Computed values

Formula, Space group, System, Functional, Remark, Result, observed
Co2Si-type Ni2Ge, -, -, PBEsol, doubtful: it includes the strain energy of another functional's geometry, formation enthalpy -0.30 eV atom⁻¹, "formation enthalpy -26.3 kcal/mol, or -0.38 eV/atom (298 K)"
WHfO4 (100), "P-1, no. 2", d_slab = 10.0 Å, LDA, -, EA 3.59 eV, -
ordered In0.25Ga0.25Al0.5N, "P-42m, no. 111", "neutral point defect Al_In, 32-atom simulation cell", PBE, -, average outward displacement of the defect's nearest neighbors -0.201 Å; maximum host-atom displacement 0.201 Å, -
GaScMgO4 (11-20), "R3m, no. 160", d_slab = 4.9 Å, r2SCAN, -, EA 2.23 eV, -
WPb2O5, "C2/m, no. 12", -, PBEsol, doubtful: it includes the strain energy of another functional's geometry, formation enthalpy -1.71 eV atom⁻¹, -
Be2Na2O3 (001), "P2_1/c, no. 14", d_slab = 9.8 Å, r²SCAN+D3(BJ), -, EA 1.19 eV, -
ordered AlAs0.5Sb0.5 (11-20), "P3m1, no. 156", d_slab = 8.4 Å, HSE06, -, calculated Eg (direct) 2.063 eV, -
ordered Sb2S0.5Se0.5Te2, "Cm, no. 8", -, PBE0@PBE, -, calculated VBM–CBM gap 0.90 eV, -
In4CuAg, "I422, no. 97", "point defect Ni_Ag, on 1 of 4 sublattice sites", PBE, -, density of electronic states g(E) within roughly 0.4 eV on either side of the Fermi level 0.412 states/eV per atom, -
FeAlF5, Immm, -, r2SCAN, -, calculated VBM–CBM gap 1.56 eV, -
orthorhombic SnSe, "Pnma, no. 62", "2D form, thickness of 4 layers", rev-vdW-DF2, doubtful, energy of cleavage 0.46 J/m^2, -
ordered Cd0.6Zn0.4S0.6Se0.4 (11-20), "R3m, no. 160", d_slab = 4.1 Å, PBE, doubtful: it includes the strain energy of another functional's geometry, surface energy 0.25 J/m^2, -
Al4ZnCu, "I422, no. 97", -, PBEsol, -, wavenumber of the lowest-lying optical phonon at the Brillouin zone centre (negative if imaginary) 124.2 cm⁻¹, -
wurtzite CdS, P63mc, -, PET-OMat-S (machine-learned potential), -, average volume per atom 26.2 Å³ per atom, volume 25.12 Å³/atom (diffraction)
orthorhombic FeSe2, -, "point defect Ir_Fe, on 1 of 8 sublattice sites", LDA, doubtful: it includes the strain energy of another functional's geometry, substitution energy E_sub 0.80 eV, -
HfZrC, Pmn21, "Na substituting for Hf, 1 in 8", r2SCAN, -, substitution energy E_sub 3.69 eV, -
Cu3Au-type Cu3Pt (111), -, d_slab = 6.5 Å, PBEsol, -, work function Φ 5.22 eV, -
TiSiO4, "I4_1md, no. 109", "vanadium on the titanium site, 16.7% V substitution", PBE, -, lattice parameter a 6.224 Å; cell parameter along the c axis 5.756 Å; average distance from the dopant site to its 6 nearest neighbors 1.935 Å; lattice volume change on a per-atom basis -0.648 %, -
ordered Hf0.25Ti0.75O2, "P2, no. 3", "neutral point defect V_Ti (site 2 of 3), 24-atom simulation cell", PBE, -, average outward displacement of the defect's nearest neighbors 0.178 Å; maximum host-atom displacement 0.297 Å, -
BiSb3Se4Te2, "Pm, no. 6", -, r²SCAN+rVV10, doubtful: it includes the strain energy of another functional's geometry, formation enthalpy -0.23 eV atom⁻¹, -
Rb2NaCoF6, Fm-3m, "(110) surface, 6.1 Å film", PBE+U, -, EA 4.75 eV, -
Sn4Ni3 (001), "C2/m, no. 12", d_slab = 10.2 Å, LDA, -, work function Φ 4.51 eV, -
ZrBaO3, "I4/mcm, no. 140", "point defect N_O (6-fold site), 16.7% N substitution", r2SCAN, -, total spin moment per cell 1 Bohr magnetons, -
Ni2PtIrSi4, "Pm, no. 6", -, LDA, doubtful: it includes the strain energy of another functional's geometry, formation enthalpy -0.67 eV atom⁻¹, -
Si3Ge2Sn, "P3m1, no. 156", -, PET-OMat-S (machine-learned potential), -, formation enthalpy 0.10 eV atom⁻¹, -
ordered Sc0.75In0.25N, "C2/m, no. 12", -, PBEsol, -, minimum atomic pair distance r_min 2.195 Å, -
t-HfO2, -, -, HSE06@PBE, -, calculated Eg (direct) 6.629 eV, "HfO2 (monoclinic, P21/c): smallest direct gap 5.61 eV (powder, 300 K, diffuse reflectance)"
BaHgGeSe4, Ama2, "B substituting for Ge, 1 in 4", PBE, -, total spin moment per cell 1 Bohr magnetons; largest atomic spin magnetic moment 0.263 Bohr magnetons, -
Sb4SeS5, -, sheet, r2SCAN, doubtful: it includes the strain energy of another functional's geometry, ΔE_mix vs. isostructural 2D Sb2S3 and 2D Sb2Se3 1.855 meV/atom, -
ordered Ga0.5Al1.5O3, "R3, no. 146", "point defect Hg_Ga, on 1 of 4 sublattice sites", PBE, -, lattice parameter a 4.923 Å; cell parameter along the c axis 13.34 Å; average distance from the dopant site to its 6 nearest neighbors 2.254 Å; lattice volume change on a per-atom basis 2.863 %, -
ZnSiH6, "Imma, no. 74", "point defect F_H (next to 1 Si), on 1 of 24 sublattice sites", HSE06, -, calculated widest band gap in the vicinity of the Fermi level 2.599 eV; calculated E_gap (HOMO-LUMO) 2.599 eV, -
ordered W0.5Mo0.5S0.5Se1.5, "P3m1, no. 156", "point defect Ta_W (next to 3 S and 3 Se), on 1 of 6 sublattice sites", PBE, doubtful, total spin moment per cell 0.000 Bohr magnetons; largest atomic spin magnetic moment 0.000 Bohr magnetons, -